First-principles data

Mg2Si [Pnma], holes | r2SCAN + SOC (remark: The undoped crystal's own electrons and holes change the coefficient by 10 μV/K or more up to 10²¹ per cm³ at 300 K, up to 10²¹ at 600 K and up to 10²¹ at 900 K, and the second set's often at heavier doping and lower temperature too. Those values hang on the overlap, and on giving electrons and holes the same relaxation time. r2SCAN can close a real gap) | thermopower S with 1e+18 carriers/cm³ at 900 K: 10 μV K⁻¹ | thermopower S with 1e+19 carriers/cm³ at 900 K: 10 μV K⁻¹ | thermopower S with 1e+20 carriers/cm³ at 900 K: 14 μV K⁻¹ | thermopower S with 1e+21 carriers/cm³ at 900 K: 35 μV K⁻¹
CoCr2Se3S [Cm], at 300 K | DFT-r2SCAN | κ_L,a: 2.6 W m-1 K-1 | b-direction phonon thermal conductivity k_ph: 4.6 W m-1 K-1 | lattice thermal conductivity along the c axis: 3.8 W m-1 K-1
Na3FeS3 [P21/c] | DFT-r2SCAN | specific heat at constant volume at 298 K: 0.731 kJ/(kg K)
swedenborgite (NaBe4SbO7) | DFT-r2SCAN | E_form: -2.5 eV atom⁻¹
RbKNa2S2 [P4mm, no. 99], temp. 300 K | r2SCAN+rVV10 | κ_L: 1.7 W m-1 K-1 | phonon thermal conductivity of the isotopically pure crystal: 1.7 W m-1 K-1 | lattice thermal conductivity κ_L for 100 nm grains: 1.4 W m-1 K-1 | phonon thermal diffusivity: 1.2 mm²/s | isochoric volumetric heat capacity: 1.50 MJ/(m³ K) | heat-capacity-weighted relative anharmonic linewidth (% of phonon frequency): 3.4
SrSi2O5 [Cmce, no. 64], positive charge carriers (holes) | HSE06 + SOC | thermopower S with 1e+18 carriers/cm³ at 600 K: 719 μV K⁻¹ | thermopower S with 1e+19 carriers/cm³ at 600 K: 521 μV K⁻¹ | thermopower S with 1e+20 carriers/cm³ at 600 K: 323 μV K⁻¹ | thermopower S with 1e+21 carriers/cm³ at 600 K: 133 μV K⁻¹
Mg2Te3O8 [C2/c, no. 15] | DFT-r2SCAN | root-mean-square displacement of Mg along one axis at 298 K: 0.087 Å | root-mean-square displacement of Te along one axis at 298 K: 0.083 Å | root-mean-square displacement of O along one axis at 298 K: 0.098 Å
scandium monogermanide [I41/amd, no. 141] | DFT-r2SCAN | electrical resistivity along the a axis at 300 K: 48 μΩ-cm | electrical resistivity along the c axis at 300 K: 100 μΩ-cm
barium samarium niobate [Fm-3m, no. 225], positive charge carriers (holes) | DFT-HSE06 | thermopower S with 1e+18 carriers/cm³ at 300 K: 750 μV K⁻¹ | thermopower S with 1e+19 carriers/cm³ at 300 K: 552 μV K⁻¹ | thermopower S with 1e+20 carriers/cm³ at 300 K: 354 μV K⁻¹ | thermopower S with 1e+21 carriers/cm³ at 300 K: 167 μV K⁻¹
Zn2Si2AsP3 [C2] | DFT-r2SCAN (remark: signs depend on the cell's orientation) | piezoelectric tensor component e14: 0.09 C m⁻² | piezoelectric tensor component e16: -0.07 C m⁻² | piezoelectric tensor component e21: -0.04 C m⁻² | piezoelectric tensor component e22: -0.02 C m⁻² | piezoelectric tensor component e23: -0.01 C m⁻² | piezoelectric tensor component e25: 0.03 C m⁻²
Zn5Te4S [Imm2, no. 44] | r2SCAN + SOC | intrinsic Seebeck coefficient at 900 K with DOS scattering: -727 μV K⁻¹
La2MgSnO6 [R-3, no. 148] | DFT-r2SCAN (remark: has imaginary modes; without LO-TO splitting) | highest optical phonon frequency at Γ: 683 cm⁻¹; vs experiment: La2MgSnO6 (P21/c): highest zone-centre phonon 668.6 cm⁻¹ (powder, Raman)
RhSb3 [Im-3] | HSE06 + SOC | equilibrium electron-hole pair density of the undoped crystal at 300 K: 1.6e+17 cm⁻³ | equilibrium electron-hole pair density of the undoped crystal at 600 K: 2.5e+18 cm⁻³ | equilibrium electron-hole pair density of the undoped crystal at 900 K: 9.4e+18 cm⁻³
Ba3MnSb2O9 [P-3m1, no. 164] | r2SCAN+U | average second-order on-site IFC of Ba atoms: 110 N/m | average second-order on-site IFC of Mn atoms: 140 N/m | average second-order on-site IFC of Sb atoms: 522 N/m | average second-order on-site IFC of O atoms: 159 N/m
BaIr2P2 [I4/mmm, no. 139] | PBEsol + SOC | a-axis plasma energy: 4.1 eV | ħω_p,c: 4.0 eV
La2Te2S [Cmc21, no. 36], temp. 300 K | r2SCAN+rVV10 | κ_L: 1.7 W m-1 K-1 | phonon thermal conductivity of the isotopically pure crystal: 1.7 W m-1 K-1 | lattice thermal conductivity κ_L for 100 nm grains: 1.3 W m-1 K-1 | phonon thermal diffusivity: 1.4 mm²/s | isochoric volumetric heat capacity: 1.20 MJ/(m³ K) | heat-capacity-weighted relative anharmonic linewidth (% of phonon frequency): 1.3